TiNbPd₂ in P4/mmm by MACE-MPA-0 (machine-learned potential) => stiffness matrix element C44 81.27 GPa, polycrystalline Poisson's ratio ν (Hill average) 0.362
Heusler Co₂FeSi, uniaxial strain ∥ [001]: -3.6% by r2SCAN (remark: without LO-TO splitting) => maximum zone-center phonon frequency (no LO-TO splitting) 349 cm⁻¹
CaSnN2 in I-42d by B1WC => computed energy band gap 2.38 eV [observed: CaSnN2 (R-3m): band gap 2.3 eV (UV-vis diffuse reflectance)]
BeAg₂SnTe₄ in I-42m, [100], [001] shear strain component = +0.75% by HSE06 (remark: doubtful) => computed energy band gap 0.36 eV